Relaxed structures from a DFT study of Gd on Ge's site in GeO2 (P3121)

They can include metastable forms and reference structures, such as a clean host or a free molecule. Learned potentials proposed many of the starting structures, and made any amorphous part.

A periodic cell (GdGe23O48, charge +1), relaxed in r2SCAN with forces of up to 0.50 eV/Å left:
72
Lattice="-4.9875 -8.6387 0 -9.9751 0 0 0 0 -11.3487" pbc="T T T"
Ge -8.56 -6.291 -11.345
Ge -13.55 -6.215 -11.295
O -9.26 -4.749 -10.864
O -4.273 -4.652 -10.878
O -1.784 -0.462 -10.909
O -6.783 -0.402 -10.917
O -8.78 -7.376 -9.983
O -11.32 -3.062 -9.962
O -6.327 -2.885 -9.994
O -13.462 -7.172 -9.732
Ge -10.27 -4.393 -9.466
Ge -5.347 -4.283 -9.515
Ge -2.78 -0.086 -9.493
O -4.743 -7.892 -9.368
Gd -7.922 -0.765 -9.14
O -6.315 -5.666 -9.038
O -3.843 -1.41 -9.037
O -11.29 -5.669 -8.867
O -9.094 -3.646 -8.332
O -4.396 -3.963 -8.053
O -6.831 -8.366 -8.031
O -11.562 -8.428 -7.852
Ge -5.818 -6.905 -7.849
Ge -3.698 -2.422 -7.605
Ge -11.08 -6.815 -7.509
O -9.327 -6.766 -7.206
O -2.042 -2.679 -7.06
O -4.271 -7.061 -7
O -7.09 -2.599 -6.958
Ge -8.698 -3.27 -6.677
O -6.694 -6.101 -6.381
O -4.483 -1.637 -6.22
O -11.822 -6.015 -6.104
O -9.547 -1.83 -6.142
Ge -8.319 -6.362 -5.855
Ge -1.28 -1.934 -5.666
Ge -13.512 -6.232 -5.635
Ge -6.111 -1.868 -5.632
O -9.011 -4.599 -5.389
O -4.188 -4.646 -5.223
O -1.775 -0.34 -5.166
O -6.772 -0.346 -5.087
O -8.68 -7.179 -4.34
O -11.301 -3.098 -4.33
O -6.309 -3.031 -4.313
O -13.732 -7.202 -4.162
Ge -10.156 -4.318 -3.829
Ge -5.206 -4.321 -3.82
Ge -12.758 -8.583 -3.686
Ge -7.736 -8.56 -3.743
O -11.103 -5.704 -3.362
O -6.202 -5.673 -3.295
O -3.773 -1.291 -3.329
O -8.835 -1.258 -3.178
O -9.088 -3.946 -2.497
O -6.719 -8.24 -2.352
O -4.173 -3.953 -2.437
O -11.695 -8.247 -2.324
Ge -3.534 -2.392 -1.957
Ge -11.048 -6.681 -1.868
Ge -6.048 -6.686 -1.855
Ge -8.532 -2.388 -1.852
O -6.837 -2.638 -1.479
O -1.841 -2.641 -1.514
O -9.373 -6.951 -1.422
O -4.43 -7.047 -1.246
O -6.907 -5.962 -0.495
O -11.911 -5.913 -0.522
O -4.315 -1.728 -0.525
O -9.355 -1.874 -0.349
Ge -6.019 -1.847 -0.111
Ge -11.102 -2.022 -0.024

A periodic cell (GdGe23O48, charge +3), relaxed in r2SCAN with forces of up to 0.22 eV/Å left:
72
Lattice="-4.9875 -8.6387 0 -9.9751 0 0 0 0 -11.3487" pbc="T T T"
Ge -8.543 -6.265 -11.341
Ge -11.128 -2.031 -11.299
O -13.236 -8.577 -10.756
O -9.193 -4.714 -10.816
O -4.169 -4.588 -10.833
O -1.626 -0.421 -10.772
O -6.704 -0.356 -10.658
O -13.368 -7.343 -10.166
O -8.75 -7.341 -9.965
O -6.285 -2.855 -9.98
O -11.31 -3.073 -9.883
Ge -5.271 -4.282 -9.493
Ge -10.238 -4.399 -9.438
Ge -2.726 -0.014 -9.442
O -6.254 -5.673 -9.079
O -3.801 -1.336 -8.991
O -11.229 -5.724 -8.894
Gd -7.745 -1.361 -8.813
O -9.052 -3.616 -8.272
O -6.719 -8.248 -8.027
O -4.428 -3.891 -8.003
O -11.766 -8.464 -7.865
Ge -6.082 -6.658 -7.61
Ge -3.668 -2.367 -7.569
Ge -11.147 -6.885 -7.544
O -9.414 -6.963 -7.127
O -4.433 -6.914 -7.082
O -2.009 -2.614 -7.045
O -7.101 -2.613 -6.854
Ge -8.713 -3.33 -6.558
O -6.998 -5.828 -6.314
O -11.89 -6.038 -6.176
O -4.487 -1.605 -6.195
O -9.528 -1.844 -6.09
Ge -8.563 -6.38 -5.737
Ge -13.56 -6.241 -5.671
Ge -1.276 -1.863 -5.637
Ge -6.071 -1.872 -5.521
O -9.206 -4.626 -5.353
O -4.209 -4.661 -5.193
O -1.787 -0.262 -5.159
O -6.71 -0.338 -4.999
O -13.798 -7.274 -4.255
O -6.341 -3.065 -4.262
O -11.392 -2.998 -4.274
O -8.756 -7.205 -4.218
Ge -5.231 -4.359 -3.789
Ge -10.303 -4.271 -3.803
Ge -12.784 -8.576 -3.661
Ge -7.744 -8.574 -3.703
O -11.144 -5.751 -3.464
O -6.274 -5.697 -3.336
O -3.792 -1.31 -3.333
O -8.875 -1.257 -3.188
O -9.181 -3.97 -2.499
O -4.255 -3.945 -2.365
O -6.743 -8.267 -2.297
O -11.786 -8.211 -2.239
Ge -10.998 -6.661 -1.941
Ge -6.089 -6.681 -1.884
Ge -8.644 -2.407 -1.876
Ge -3.575 -2.38 -1.944
O -6.931 -2.596 -1.474
O -9.358 -6.955 -1.408
O -4.397 -6.891 -1.429
O -1.911 -2.626 -1.426
O -11.828 -5.747 -0.666
O -6.883 -5.952 -0.489
O -4.387 -1.639 -0.534
O -9.39 -1.97 -0.332
Ge -3.502 -6.052 -0.182
Ge -6.064 -1.873 -0.157

A periodic cell (GdGe53O108, charge -1), relaxed in r2SCAN:
162
Lattice="7.4813 -4.3193 -11.3487 0 8.6387 -11.3487 7.4813 4.3193 11.3487" pbc="T T T"
O 5.836 4.772 -19.443
O 8.051 2.433 -17.368
Ge 6.347 2.365 -16.97
O 5.728 3.953 -16.546
O 8.685 5.65 -15.654
O 6.097 1.315 -15.573
O 3.731 5.679 -15.621
Ge 7.177 -0.003 -15.127
Ge 4.752 4.339 -15.123
Ge 9.714 4.321 -15.114
O 6.24 7.265 -14.691
O 8.643 3.024 -14.606
O 11.207 7.275 -14.621
O 5.823 4.661 -13.759
O 8.199 0.393 -13.745
O 10.748 4.671 -13.721
Ge 6.47 6.227 -13.278
Ge 8.822 1.953 -13.215
Ge 11.426 6.215 -13.224
O 3.147 5.98 -12.789
O 8.151 6.015 -12.791
O 5.546 1.717 -12.728
O 5.683 6.923 -11.874
O 8.012 2.728 -11.849
O 10.619 6.911 -11.811
Ge 8.721 -1.693 -11.418
Ge 8.93 6.704 -11.36
Ge 3.971 6.821 -11.442
Ge 6.345 2.473 -11.341
O 3.34 8.372 -11.081
O 8.102 -0.072 -11.008
O 5.673 4.039 -10.912
O 8.312 8.274 -10.858
O 10.758 3.876 -10.823
O 13.322 8.173 -10.809
O 8.305 -2.61 -10.023
O 13.555 5.452 -9.975
O 8.725 5.65 -9.959
O 3.725 5.8 -9.987
O 11.102 1.197 -9.931
O 6.143 1.487 -9.89
Ge 7.175 0.105 -9.505
Ge 9.741 4.307 -9.453
Ge 4.68 4.413 -9.495
Gd 1.969 8.63 -9.457
Ge 7.297 8.624 -9.45
Ge 12.293 8.63 -9.452
O 8.673 3.006 -8.953
O 3.639 3.077 -8.987
O 6.252 7.297 -8.98
O 6.07 -1.145 -8.931
O 0.819 6.919 -8.882
O 11.219 7.339 -8.928
O 8.229 0.381 -8.106
O 5.721 4.693 -8.091
O 10.735 4.691 -8.044
O 8.306 8.978 -8.039
O 3.339 8.88 -7.828
Ge 6.423 -2.275 -7.619
Ge 8.849 1.932 -7.563
Ge 3.849 2.004 -7.597
Ge 6.345 6.25 -7.564
Ge 1.236 5.999 -7.489
Ge 11.363 6.256 -7.546
O 8.102 -2.557 -7.135
O 5.506 1.716 -7.08
O 10.517 1.688 -7.063
O 2.961 5.888 -7.07
O 8.009 5.995 -7.04
O 13.029 6.009 -7.046
O 5.613 -1.67 -6.162
O 2.996 2.648 -6.19
O 8.015 2.625 -6.168
O 13.023 2.588 -6.173
O 5.472 6.921 -6.191
O 10.518 6.942 -6.155
O 10.626 -1.683 -6.115
Ge 3.939 -1.91 -5.678
Ge 8.938 -1.925 -5.698
Ge 1.331 2.358 -5.695
Ge 6.339 2.388 -5.678
Ge 11.357 2.36 -5.664
Ge 3.789 6.677 -5.725
Ge 8.847 6.701 -5.659
O 3.26 -0.364 -5.186
O 8.285 -0.357 -5.213
O 0.709 3.917 -5.165
O 5.692 3.943 -5.183
O 10.735 3.933 -5.175
O 3.228 8.242 -5.156
O 8.214 8.262 -5.155
O 1.158 1.286 -4.303
O 6.188 1.307 -4.29
O 11.172 1.287 -4.273
O 3.652 5.648 -4.282
O 8.686 5.644 -4.253
O 6.23 9.987 -4.206
Ge 2.227 -0.012 -3.793
Ge 7.248 -0.016 -3.824
Ge 12.233 -0.029 -3.777
Ge 4.671 4.308 -3.785
Ge 9.729 4.312 -3.775
Ge 7.244 8.634 -3.723
O 3.648 2.974 -3.278
O 8.686 2.98 -3.297
O 13.576 3.003 -3.327
O 11.173 7.343 -3.278
O 6.183 7.315 -3.248
O 8.682 11.617 -3.248
O 3.226 0.383 -2.404
O 8.223 0.356 -2.396
O 13.212 0.36 -2.357
O 5.714 4.66 -2.398
O 10.743 4.693 -2.381
O 8.289 8.982 -2.343
Ge 8.849 1.921 -1.893
Ge 13.827 1.95 -1.933
Ge 6.349 6.212 -1.879
Ge 11.361 6.267 -1.889
Ge 8.941 10.55 -1.859
Ge 3.79 1.946 -1.835
O 0.568 1.875 -1.538
O 5.472 1.696 -1.367
O 10.521 1.685 -1.4
O 3.009 5.99 -1.38
O 8.028 5.987 -1.397
O 5.62 10.297 -1.394
O 8.009 2.619 -0.51
O 13.027 2.625 -0.507
O 2.964 2.738 -0.489
O 5.526 6.853 -0.458
O 10.518 6.934 -0.49
O 8.108 11.183 -0.42
Ge 6.345 2.359 0.01
Ge 11.363 2.37 -0.005
Ge 3.857 6.604 0.043
Ge 8.849 6.682 0.004
Ge 6.429 10.902 0.064
O 5.722 3.915 0.538
O 10.723 3.928 0.498
O 8.221 8.231 0.544
O 6.248 1.309 1.423
O 11.218 1.281 1.371
O 8.66 5.61 1.395
Ge 4.675 4.196 1.937
Ge 9.721 4.307 1.902
Ge 7.173 8.515 1.945
O 6.128 7.145 2.339
O 3.724 2.808 2.432
O 8.706 2.963 2.411
O 10.726 4.737 3.28
O 5.665 4.586 3.352
O 8.107 8.695 3.444
Ge 8.92 1.911 3.813
Ge 6.334 6.152 3.784
Ge 3.969 1.79 3.888
O 5.68 1.695 4.323
O 10.61 1.704 4.265
O 8.001 5.898 4.291
O 8.144 2.597 5.246
Ge 6.462 2.387 5.731
O 5.818 3.956 6.207

A periodic cell (GdGe53O108, charge +1), relaxed in r2SCAN with forces of up to 0.17 eV/Å left:
162
Lattice="7.4813 -4.3193 -11.3487 0 8.6387 -11.3487 7.4813 4.3193 11.3487" pbc="T T T"
Gd 8.384 4.583 -20.155
O 5.897 4.748 -19.446
O 7.98 2.615 -17.578
Ge 6.338 2.381 -16.971
O 5.68 3.957 -16.501
O 8.65 5.627 -15.656
O 6.186 1.341 -15.558
Ge 9.715 4.306 -15.167
Ge 7.219 -0.005 -15.09
Ge 4.67 4.303 -15.081
O 8.698 2.942 -14.713
O 11.14 7.268 -14.639
O 6.101 7.381 -14.55
O 8.252 0.341 -13.689
O 5.665 4.725 -13.685
O 10.685 4.66 -13.735
Ge 8.947 1.919 -13.298
Ge 11.339 6.215 -13.234
Ge 6.311 6.287 -13.181
O 5.579 1.651 -12.781
O 7.994 6.008 -12.739
O 3.022 6.173 -12.735
O 8.127 2.63 -11.903
O 10.537 6.899 -11.817
O 5.513 6.972 -11.758
Ge 6.485 2.268 -11.403
Ge 8.856 6.661 -11.342
Ge 3.818 6.802 -11.3
O 5.811 3.768 -10.792
O 10.757 3.876 -10.843
O 8.26 8.239 -10.849
O 3.435 8.543 -10.819
O 13.46 8.125 -10.608
O 6.512 0.913 -10.272
O 8.227 -1.754 -10.113
O 11.13 1.194 -9.986
O 3.697 5.627 -9.984
O 13.529 5.376 -9.922
O 8.684 5.592 -9.948
Ge 9.714 4.248 -9.469
Ge 4.715 4.267 -9.501
Ge 7.229 8.576 -9.456
Ge 7.322 -0.345 -9.4
Ge 12.235 8.566 -9.405
O 3.665 2.937 -9.004
O 8.664 2.909 -9.009
O 1.007 6.821 -8.976
O 6.179 7.25 -8.994
O 11.18 7.279 -8.894
O 5.94 -1.174 -8.686
O 8.395 0.226 -8.138
O 5.695 4.633 -8.081
O 10.699 4.619 -8.047
O 8.229 8.917 -8.039
O 2.807 9.088 -7.932
Ge 8.882 1.848 -7.618
Ge 3.827 1.921 -7.564
Ge 6.329 6.195 -7.585
Ge 1.281 5.935 -7.513
Ge 11.316 6.172 -7.513
Ge 6.114 -2.284 -7.34
O 5.509 1.678 -7.089
O 10.551 1.675 -7.1
O 7.991 5.936 -7.062
O 7.858 -2.541 -7.02
O 2.961 5.808 -6.997
O 12.992 5.997 -7.02
O 5.427 10.213 -7.036
O 10.47 -1.576 -6.211
O 8.044 2.5 -6.211
O 2.991 2.63 -6.184
O 5.472 6.924 -6.229
O 13.014 2.557 -6.14
O 10.48 6.899 -6.145
O 5.374 -1.745 -5.878
Ge 1.319 2.39 -5.686
Ge 6.366 2.374 -5.707
Ge 11.329 2.36 -5.668
Ge 3.812 6.67 -5.715
Ge 8.802 6.654 -5.671
Ge 8.848 -1.887 -5.648
Ge 3.654 -1.956 -5.509
O 5.804 3.984 -5.26
O 8.096 -0.375 -5.19
O 10.716 3.937 -5.182
O 0.712 3.97 -5.174
O 8.166 8.229 -5.214
O 3.229 8.259 -5.223
O 3.074 -0.366 -5.082
O 11.128 1.297 -4.269
O 6.153 1.371 -4.261
O 3.733 5.677 -4.252
O 1.14 1.441 -4.202
O 8.649 5.617 -4.249
O 6.154 9.947 -4.235
O 10.993 9.887 -4.16
Ge 12.173 -0.035 -3.787
Ge 9.717 4.304 -3.769
Ge 4.815 4.36 -3.845
Ge 7.207 8.612 -3.784
Ge 7.172 0.032 -3.737
Ge 2.117 0.089 -3.667
O 3.8 2.989 -3.41
O 8.691 2.958 -3.288
O 11.165 7.248 -3.269
O 6.183 7.286 -3.257
O 13.622 3.016 -3.236
O 8.55 11.729 -3.17
O 13.168 0.341 -2.372
O 8.265 0.35 -2.388
O 5.802 4.648 -2.407
O 10.727 4.64 -2.358
O 8.287 8.981 -2.433
O 3.192 0.474 -2.313
Ge 4.02 2 -1.986
Ge 8.909 1.911 -1.886
Ge 13.825 1.897 -1.896
Ge 6.411 6.213 -1.873
Ge 11.372 6.201 -1.865
Ge 8.812 10.557 -1.873
O 0.562 1.615 -1.502
O 5.639 1.675 -1.409
O 10.584 1.666 -1.387
O 3.127 5.99 -1.439
O 8.089 5.993 -1.395
O 5.524 10.315 -1.37
O 3.11 2.785 -0.644
O 8.112 2.599 -0.466
O 5.591 6.869 -0.454
O 10.57 6.894 -0.452
O 13.096 2.505 -0.405
O 8.007 11.055 -0.398
Ge 1.649 1.969 -0.186
Ge 11.391 2.34 0.029
Ge 6.44 2.359 0.024
Ge 3.913 6.628 0.016
Ge 8.894 6.645 0.036
Ge 6.351 10.816 0.104
O 2.011 0.268 0.459
O 5.77 3.909 0.508
O 10.788 3.9 0.548
O 8.245 8.187 0.576
O 11.22 1.246 1.414
O 6.219 1.291 1.408
O 8.675 5.555 1.406
Ge 4.711 4.206 1.899
Ge 9.727 4.249 1.923
Ge 7.17 8.436 1.96
O 3.692 2.84 2.317
O 8.7 2.894 2.375
O 6.133 7.07 2.366
O 10.69 4.652 3.344
O 5.666 4.53 3.353
O 8.084 8.659 3.47
Ge 3.757 1.839 3.788
Ge 8.814 1.858 3.799
Ge 6.321 6.096 3.828
O 10.491 1.679 4.345
O 7.986 5.853 4.352
O 7.961 2.546 5.178
Ge 6.28 2.318 5.664
O 5.703 3.907 6.167

A periodic cell (GdGe53O108, charge +3), relaxed in r2SCAN with forces of up to 0.11 eV/Å left:
162
Lattice="7.4813 -4.3193 -11.3487 0 8.6387 -11.3487 7.4813 4.3193 11.3487" pbc="T T T"
O 7.857 2.494 -17.432
Ge 6.139 2.418 -16.986
O 5.623 4.012 -16.525
O 3.594 5.733 -15.614
O 8.66 5.72 -15.637
Ge 7.171 0.062 -15.107
Ge 4.624 4.403 -15.11
Ge 9.683 4.419 -15.074
O 8.685 3.018 -14.666
O 6.159 7.371 -14.669
O 11.14 7.333 -14.634
O 8.338 0.38 -13.85
O 5.694 4.743 -13.751
O 10.671 4.742 -13.659
Ge 8.933 1.955 -13.278
Ge 6.421 6.285 -13.314
Ge 11.335 6.31 -13.211
O 2.95 6.005 -12.906
O 5.552 1.674 -12.83
O 8.064 6.008 -12.773
O 8.077 2.529 -11.854
O 5.544 6.936 -11.902
O 10.525 7.001 -11.801
Ge 3.852 6.681 -11.597
Ge 6.397 2.287 -11.411
Ge 8.857 6.703 -11.348
Ge 13.817 6.706 -11.322
O 5.787 3.885 -10.948
O 10.701 3.997 -10.892
O 8.158 8.249 -10.877
O 8.299 -0.535 -10.779
O 13.26 8.295 -10.819
O 3.48 8.265 -10.727
O 1.924 8.43 -10.386
O 3.725 5.652 -10.106
O 6.19 1.232 -10.017
O 11.185 1.405 -9.97
O 8.614 5.647 -9.949
O 13.728 5.709 -9.862
Ge 4.717 4.225 -9.62
Ge 9.665 4.298 -9.494
Ge 7.21 8.68 -9.473
Ge 7.229 -0.073 -9.448
Ge 12.202 8.656 -9.442
O 3.649 2.964 -9.058
O 6.192 -1.412 -8.988
O 8.627 2.962 -9.016
O 11.14 7.317 -9.005
O 6.092 7.366 -8.907
Gd 3.725 7.444 -8.488
O 0.94 4.684 -8.186
O 5.585 4.731 -8.155
O 8.214 0.349 -8.051
O 10.642 4.677 -8.073
O 8.184 8.994 -8.049
O 13.185 8.983 -8.006
O 3.109 9.214 -7.782
Ge 3.86 1.93 -7.633
Ge 8.861 1.922 -7.602
Ge 6.415 6.163 -7.589
Ge 11.277 6.244 -7.616
Ge 6.324 -2.396 -7.52
O 5.525 1.734 -7.121
O 10.537 1.726 -7.107
O 12.925 5.969 -7.052
O 8.003 -2.567 -7.043
O 8.017 5.909 -7.024
O 2.851 5.99 -6.771
Ge 1.186 5.373 -6.623
O 5.236 6.999 -6.509
O 3.001 2.744 -6.294
O 5.478 -1.64 -6.166
O 8.04 2.647 -6.214
O 10.485 6.973 -6.205
O 10.496 -1.436 -6.111
O 12.996 2.665 -6.147
Ge 3.804 -1.877 -5.693
Ge 8.834 -1.823 -5.678
Ge 1.404 2.309 -5.723
Ge 6.377 2.405 -5.722
Ge 11.308 2.422 -5.678
Ge 8.852 6.694 -5.645
Ge 3.878 6.674 -5.406
O 0.786 4.057 -5.332
O 8.072 8.225 -5.288
O 3.157 -0.307 -5.192
O 8.162 -0.271 -5.203
O 5.757 4.002 -5.245
O 10.664 3.987 -5.197
O 3.309 8.27 -5.034
O 6.151 1.412 -4.28
O 11.136 1.387 -4.258
O 13.523 5.602 -4.271
O 6.104 9.98 -4.309
O 1.242 1.454 -4.213
O 8.643 5.666 -4.24
O 3.7 5.521 -4.133
Ge 7.112 8.617 -3.859
Ge 2.19 0.011 -3.753
Ge 12.16 0.038 -3.785
Ge 7.197 0.083 -3.779
Ge 4.838 4.211 -3.751
Ge 9.68 4.317 -3.766
O 3.788 2.858 -3.383
O 13.813 2.916 -3.361
O 6.103 7.241 -3.383
O 8.632 3 -3.268
O 11.119 7.345 -3.294
O 8.156 8.971 -2.48
O 8.212 0.383 -2.368
O 13.17 0.373 -2.369
O 5.814 4.631 -2.355
O 10.715 4.69 -2.386
O 3.204 0.307 -2.329
Ge 8.716 10.552 -1.98
Ge 3.939 1.867 -1.932
Ge 8.862 1.942 -1.868
Ge 13.864 1.905 -1.89
Ge 6.375 6.25 -1.92
Ge 11.34 6.26 -1.912
O 8.059 6.065 -1.454
O 0.554 1.564 -1.364
O 5.592 1.637 -1.402
O 10.541 1.711 -1.404
O 3.115 6.046 -1.438
O 5.518 10.335 -1.371
O 3.092 2.669 -0.61
O 13.037 2.695 -0.55
O 5.576 6.989 -0.528
O 10.547 6.96 -0.493
O 8.015 11.15 -0.488
O 8.049 2.61 -0.444
Ge 1.474 2.299 -0.058
Ge 6.364 2.396 0.002
Ge 11.376 2.41 -0.014
Ge 8.864 6.7 -0.018
Ge 3.902 6.766 -0.027
O 5.718 3.96 0.468
O 10.736 3.968 0.499
O 8.237 8.269 0.49
O 1.679 1.079 1.34
O 6.108 1.311 1.389
O 11.192 1.359 1.394
O 8.645 5.636 1.373
Ge 9.675 4.295 1.867
Ge 4.696 4.355 1.855
Ge 7.228 8.629 1.884
O 8.628 2.971 2.368
O 3.617 3.067 2.356
O 6.145 7.367 2.423
O 5.704 4.697 3.272
O 10.642 4.696 3.306
Ge 8.816 1.937 3.787
Ge 3.803 2.13 3.844
Ge 6.284 6.258 3.791
O 5.507 1.85 4.247
O 10.491 1.706 4.265
O 7.976 6.028 4.27
O 8.03 2.63 5.208
Ge 6.339 2.452 5.675
O 5.746 4.024 6.195
O 8.534 3.068 8.047

A periodic cell (GdGe53O108, charge +2, atomic moments summing to 0.8 μB), relaxed in r2SCAN with forces of up to 0.15 eV/Å left:
162
Lattice="7.4813 -4.3193 -11.3487 0 8.6387 -11.3487 7.4813 4.3193 11.3487" pbc="T T T"
O 8.173 4.675 -21.384
O 7.905 2.481 -17.43
Ge 6.176 2.43 -16.997
O 5.643 4.019 -16.539
O 3.646 5.737 -15.595
O 8.649 5.652 -15.626
Ge 7.175 0.074 -15.097
Ge 4.668 4.399 -15.096
Ge 9.7 4.355 -15.09
O 6.226 7.301 -14.682
O 8.686 2.983 -14.635
O 11.171 7.297 -14.636
O 8.313 0.376 -13.81
O 5.777 4.69 -13.76
O 10.724 4.674 -13.696
Ge 6.483 6.237 -13.301
Ge 8.901 1.956 -13.219
Ge 11.379 6.24 -13.239
O 5.556 1.7 -12.785
O 3.106 5.955 -12.815
O 8.144 5.982 -12.792
O 5.675 6.911 -11.879
O 8.034 2.604 -11.831
O 10.598 6.906 -11.804
Ge 3.976 6.767 -11.499
Ge 8.901 -1.79 -11.43
Ge 6.352 2.38 -11.362
Ge 8.913 6.67 -11.35
O 8.229 -0.28 -10.864
O 5.727 3.961 -10.892
O 8.276 8.233 -10.861
O 13.185 8.212 -10.862
O 10.74 3.878 -10.837
O 3.187 8.147 -10.837
O 6.129 1.329 -9.954
O 8.669 5.597 -9.968
O 3.72 5.721 -9.995
O 8.927 -2.868 -9.882
O 11.18 1.236 -9.914
O 13.641 5.619 -9.916
Ge 4.717 4.331 -9.502
Ge 9.694 4.257 -9.472
Ge 7.254 8.593 -9.467
Ge 12.18 8.61 -9.458
Ge 7.19 0.018 -9.448
O 6.225 -1.39 -9.025
O 8.65 2.927 -8.983
O 3.652 3.015 -9.012
O 6.197 7.264 -8.991
O 11.119 7.293 -8.973
Gd 2.265 7.435 -9.044
O 0.881 4.98 -8.27
O 10.679 4.639 -8.054
O 13.208 8.986 -8.065
O 8.19 0.342 -8.035
O 5.65 4.688 -8.048
O 8.244 8.956 -8.046
O 3.261 8.814 -7.879
Ge 6.321 -2.385 -7.559
Ge 8.861 1.901 -7.56
Ge 3.892 1.955 -7.622
Ge 6.373 6.226 -7.58
Ge 11.271 6.22 -7.582
O 7.983 -2.663 -7.054
O 5.536 1.715 -7.073
O 10.534 1.67 -7.068
O 8.023 5.971 -7.052
O 12.95 5.995 -7.065
O 2.867 5.987 -6.912
Ge 1.244 5.339 -6.591
O 3.004 2.745 -6.272
O 10.534 -1.746 -6.195
O 5.489 -1.622 -6.201
O 8.052 2.627 -6.168
O 10.5 6.927 -6.16
O 5.509 6.951 -6.214
O 13.012 2.588 -6.127
Ge 3.826 -1.875 -5.678
Ge 8.865 -1.943 -5.698
Ge 1.424 2.264 -5.7
Ge 6.383 2.397 -5.672
Ge 11.321 2.375 -5.654
Ge 8.83 6.699 -5.653
Ge 3.893 6.738 -5.605
O 0.791 4.03 -5.337
O 8.258 -0.359 -5.218
O 3.148 -0.323 -5.16
O 5.755 3.973 -5.196
O 10.714 3.954 -5.182
O 8.185 8.264 -5.183
O 3.253 8.284 -5.119
O 6.194 1.33 -4.281
O 3.653 5.597 -4.279
O 13.547 5.62 -4.276
O 6.161 9.979 -4.254
O 11.159 1.33 -4.241
O 1.216 1.408 -4.2
O 8.651 5.647 -4.248
Ge 7.259 0.008 -3.81
Ge 12.205 -0.012 -3.788
Ge 4.759 4.31 -3.779
Ge 9.701 4.317 -3.778
Ge 7.199 8.648 -3.767
Ge 2.216 0.006 -3.694
O 13.79 2.935 -3.37
O 3.737 2.945 -3.34
O 8.672 2.98 -3.29
O 6.162 7.313 -3.264
O 11.151 7.347 -3.287
O 8.602 11.711 -3.135
O 8.255 0.351 -2.393
O 13.243 0.358 -2.398
O 5.734 4.683 -2.364
O 10.741 4.69 -2.398
O 8.239 9.004 -2.382
O 3.254 0.379 -2.323
Ge 3.933 1.947 -1.893
Ge 8.887 1.916 -1.896
Ge 13.863 1.916 -1.903
Ge 6.38 6.246 -1.87
Ge 11.35 6.262 -1.903
Ge 8.882 10.542 -1.829
O 0.569 1.685 -1.36
O 5.588 1.677 -1.393
O 10.566 1.695 -1.415
O 3.072 5.971 -1.376
O 8.058 6.001 -1.402
O 5.588 10.311 -1.439
O 8.085 2.603 -0.479
O 3.085 2.742 -0.549
O 13.038 2.665 -0.541
O 10.547 6.933 -0.48
O 5.572 6.896 -0.438
O 8.091 11.072 -0.313
Ge 6.417 2.354 0.017
Ge 11.373 2.39 -0.009
Ge 3.901 6.627 0.047
Ge 8.879 6.661 0.012
Ge 6.343 10.968 0.003
O 5.753 3.903 0.517
O 10.753 3.95 0.516
O 8.246 8.226 0.533
O 6.213 1.28 1.399
O 11.189 1.333 1.393
O 8.678 5.619 1.418
Ge 4.714 4.193 1.917
Ge 9.714 4.281 1.905
Ge 7.197 8.597 1.889
O 3.688 2.848 2.382
O 8.666 2.961 2.394
O 6.166 7.324 2.481
O 5.735 4.606 3.308
O 10.695 4.706 3.324
Ge 3.861 1.764 3.787
Ge 8.831 1.899 3.799
Ge 6.297 6.176 3.817
O 5.565 1.672 4.26
O 10.515 1.709 4.281
O 8.009 6.038 4.262
O 8.029 2.604 5.207
Ge 6.341 2.373 5.67
O 5.739 3.956 6.163

A periodic cell (GdGe23O48, charge -1), relaxed in r2SCAN with forces of up to 0.23 eV/Å left:
72
Lattice="-4.9875 -8.6387 0 -9.9751 0 0 0 0 -11.3487" pbc="T T T"
Ge -11.087 -2.113 -11.252
O -4.406 -4.332 -11.065
O -6.738 -0.143 -11.035
O -9.289 -4.748 -10.793
O -1.643 -0.493 -10.809
O -4.235 -6.835 -10.016
O -6.302 -2.685 -9.956
O -8.66 -7.314 -9.94
O -11.409 -3.237 -9.919
Ge -5.317 -4.083 -9.557
Ge -7.601 -8.615 -9.437
Ge -10.322 -4.525 -9.369
Gd -13.01 -8.481 -9.32
O -11.247 -5.949 -8.888
O -6.4 -5.35 -8.943
O -9.14 -1.62 -8.885
O -3.684 -1.252 -8.899
O -4.228 -3.887 -8.17
O -6.523 -8.126 -8.131
O -9.351 -4.216 -7.917
O -11.555 -8.451 -7.706
Ge -5.976 -6.513 -7.68
Ge -8.73 -2.6 -7.536
Ge -3.596 -2.371 -7.547
Ge -10.923 -6.887 -7.384
O -4.283 -6.827 -7.211
O -7.009 -2.731 -7.099
O -9.205 -6.972 -7.007
O -1.949 -2.669 -7.007
O -6.738 -5.982 -6.16
O -4.491 -1.715 -6.179
O -11.776 -6.025 -6.065
O -9.391 -1.89 -6.039
Ge -6.192 -1.925 -5.762
Ge -13.484 -6.25 -5.707
Ge -8.399 -6.23 -5.63
Ge -11.077 -2.034 -5.591
O -4.16 -4.685 -5.224
O -1.705 -0.438 -5.162
O -9.123 -4.714 -5.104
O -6.748 -0.397 -5.094
O -13.841 -7.36 -4.374
O -6.305 -3.005 -4.355
O -8.657 -7.292 -4.239
O -11.282 -3.109 -4.21
Ge -5.235 -4.3 -3.871
Ge -7.831 -0.025 -3.761
Ge -2.71 -0.044 -3.767
Ge -10.198 -4.416 -3.732
O -6.324 -5.613 -3.4
O -11.259 -5.726 -3.253
O -3.731 -1.389 -3.316
O -8.883 -1.336 -3.23
O -6.705 -8.267 -2.367
O -4.254 -3.953 -2.442
O -11.848 -8.262 -2.35
O -9.192 -4.011 -2.332
Ge -6.138 -6.647 -1.983
Ge -8.592 -2.424 -1.857
Ge -3.605 -2.417 -1.875
Ge -11.215 -6.722 -1.784
O -4.448 -6.752 -1.539
O -1.946 -2.698 -1.354
O -6.894 -2.566 -1.432
O -9.534 -6.995 -1.327
O -6.987 -5.971 -0.586
O -4.407 -1.572 -0.562
O -12.042 -5.86 -0.486
O -9.42 -1.838 -0.411
Ge -3.799 -5.964 -0.083
Ge -6.109 -1.689 -0.086
Ge -8.62 -6.272 -0.007
